Computed values

## HfSiC2 in R3m
PET-OMat-S (machine-learned potential) results
remark: doubtful: the cell is unstable against strain in DFT
Voigt–Reuss–Hill shear modulus: 53.02 GPa
Young's modulus (Voigt–Reuss–Hill average): 143.2 GPa
elastic stiffness coefficient c11: 272.6 GPa
elastic stiffness coefficient c12: 85.84 GPa
elastic stiffness coefficient c13: 95.74 GPa
elastic stiffness coefficient c33: 343.8 GPa

## HfTaZr₂Si₄ in Pmmm
RPBE results
calculated VBM–CBM gap: 0.00 eV

## GeSiO4 in C2221, -1% biaxial strain in the (010) plane
GGA-PBEsol results
cell parameter a: 6.994 Å
cell parameter along the b axis: 7.089 Å
lattice parameter c: 6.937 Å
crystallographic density D_x: 3.180 g/cm³
mean nearest-neighbour distance: 1.648 Å
shortest Si–neighbor distance in the first coordination shell: 1.628 Å

## RuCoNi₂Si₈ in R3m, at 2 GPa
GGA-PBEsol results
volume: 13.1 Å3/atom

## Sr2RuBiO6 in P4/mmm
GGA-PBE results
N(E) within ~0.2 eV of E_F: 0.324 states/eV per atom
spin polarisation of the electronic states near the Fermi level: -65.82 %
largest on-site spin moment: 1.099 μ_B

## Sn5CdO6 in Pmm2
PBE+D3(BJ) results
N(E) within ~0.4 eV of E_F: 0.127 states/eV per atom

## Ba₂O₃ in I4₁md
r²SCAN results
remark: doubtful
harmonic mean of the directional hole effective masses: 1.753 m₀

## La2HgSnO6 in R-3
GGA-PBE results
effective mass of electrons: 0.49 m₀

## CuCd3 in Pm-3m
GGA-PBE results
elastic stiffness coefficient c44: 9.49 GPa
isotropic Poisson ratio (VRH): 0.421
aggregate compressional wave velocity V_P: 2.980 km s⁻¹
transverse elastic wave velocity in the polycrystal: 1.103 km s⁻¹
Debye temperature derived from elastic moduli: 139.6 K

## SnPbHf₂O₆ in Amm2, (010) biaxial strain, ε = -1%
r²SCAN results
effective mass of electrons: 0.34 m₀

## InTe in F4̄3m
PET-MAD-S 1.6 (machine-learned potential) results
formation energy per atom: -0.18 eV/atom
observed: InTe (I4/mcm): formation enthalpy -71.2 kJ/mol (298.15 K, direct synthesis in a calorimetric bomb)

## Fe₂SSe in P2₁/m
GGA-PBE results
formation energy per atom: -0.17 eV/atom